{"compound": "Al4B3P3As4", "space_group": "No. 160", "method": "HSE06", "theoretical band gap [eV]": 1.22}
{"compound": "1T-VTe2", "space_group": "No. 164", "system": "(0001) in-plane biaxial strain of +3%", "method": "LDA+SOC", "mean density of states in a window of roughly ±0.2 eV centred on E_F [states/eV per atom]": 0.910, "maximum local spin moment [μB]": 0.842, "magnitude of the largest atomic orbital magnetic moment [μB]": 0.004}
{"compound": "Cd2Al2Se3Te2", "space_group": "No. 164", "system": "(0001) in-plane biaxial strain of +1.5%", "method": "r²SCAN+D4", "theoretical smallest valence-to-conduction band gap at the same k-point [eV]": 1.487}
{"compound": "C49 TiSi2", "method": "PBEsol", "formation enthalpy [eV per atom]": -0.67, "measured": "TiSi2 (Fddd): formation enthalpy -170 kJ/mol, or -0.59 eV per atom (give or take 0.029, by high-temperature calorimetry)"}
{"compound": "Mo3S4Te2", "space_group": "No. 156", "system": "(0001) in-plane biaxial strain of -3%", "method": "r²SCAN+D3(BJ)", "ε_⊥ (normal to the (0001) plane) [%]": 1.071}
{"compound": "InHfTi2N4", "space_group": "No. 10", "system": "+2.25% [001]/[010] shear strain", "method": "r2SCAN", "theoretical band gap [eV]": 0.00}
{"compound": "Ti4PbC3", "space_group": "P63/mmc", "method": "PBEsol", "formation enthalpy [eV per atom]": -0.81}
{"compound": "CaNi2GeSi", "space_group": "No. 129", "method": "r2SCAN", "crystal density [g/cm³]": 5.521, "mean nearest-neighbour distance [Å]": 2.482, "lattice constant a [Å]": 4.061, "c lattice constant [Å]": 9.419, "average first-shell bond length around the Ni site [Å]": 2.354}
{"compound": "AgIn3N2Se2", "space_group": "P-4m2", "method": "LAK", "remark": "doubtful: it includes the strain energy of another functional's geometry", "formation enthalpy [eV per atom]": -0.28}
{"compound": "HfCoGa2", "space_group": "Cmcm", "system": "+2% biaxial strain in the (100) plane", "method": "r2SCAN", "lattice constant a [Å]": 3.916, "lattice constant b [Å]": 9.589, "c lattice constant [Å]": 6.478, "crystal density [g/cm³]": 10.29, "mean nearest-neighbour distance [Å]": 2.503, "shortest Co nearest-neighbour distance [Å]": 2.428}
{"compound": "ZrSe", "space_group": "No. 194", "method": "PBEsol", "remark": "doubtful", "mean atomic volume [Å³/atom]": 19.3}
{"compound": "NbMn2Te6", "space_group": "No. 12", "system": "under biaxial strain of +1.6% in the (010) plane, other dimensions fixed", "method": "HSEsol", "net spin moment [Bohr magnetons per atom]": 0.77}
{"compound": "Mg3Zn4Te7", "space_group": "Cm", "method": "r2SCAN", "formation enthalpy [eV per atom]": -0.76}
{"compound": "Sn2HfSSe5", "space_group": "No. 156", "method": "HSE06", "theoretical band gap [eV]": 1.27}
{"compound": "Hf4AlC2Se", "space_group": "No. 187", "method": "SG4", "mean density of states in a window of roughly ±0.2 eV centred on E_F [states/eV per atom]": 0.193}
{"compound": "Ga4Al4Se7S", "space_group": "No. 156", "system": "P = 1.5 GPa", "method": "HSE06+D3", "change in cell volume [%]": -5.543}
{"compound": "Ni4Cu2InGa", "space_group": "I4/mmm", "system": "on the lattice of Pt4Cu2InGa", "method": "PBEsol", "mean density of states in a window of roughly ±0.2 eV centred on E_F [states/eV per atom]": 0.420, "maximum local spin moment [μB]": 0.000}
{"compound": "ZrMnSb", "space_group": "P4/nmm", "method": "WC", "mean density of states in a window of roughly ±0.2 eV centred on E_F [states/eV per atom]": 0.637}
{"compound": "BiSbTe", "space_group": "No. 129", "method": "PBEsol", "remark": "without LO-TO splitting", "highest Γ-point phonon frequency [cm-1]": 96}
{"compound": "C5H3At2N", "space_group": "No. 42", "method": "r²SCAN+D3(BJ)", "electron effective mass m* [mₑ]": 0.83}
{"compound": "Mg7CdSi4", "space_group": "P-43m", "method": "TPSS", "remark": "doubtful: it includes the strain energy of another functional's geometry", "formation enthalpy [eV per atom]": -0.11}
{"compound": "Co7Ag", "space_group": "No. 187", "method": "EAM (force field)", "mean atomic volume [Å³/atom]": 12.0}
{"compound": "BaLa2O4", "space_group": "No. 63", "system": "ε_[100] = -0.75%, uniaxial", "method": "GW (G0W0@r²SCAN)", "theoretical band gap [eV]": 3.89}
{"compound": "SiSb4Se7", "space_group": "No. 164", "method": "GW (G0W0@HSE06)", "remark": "doubtful", "theoretical band gap [eV]": 0.33}